C10H5Cl4NS2 (P21): calculated and measured properties

Volume: calculated: r²SCAN+rVV10 14.35 Å³/atom | measured: 15.28 Å³/atom (303 K, diffraction)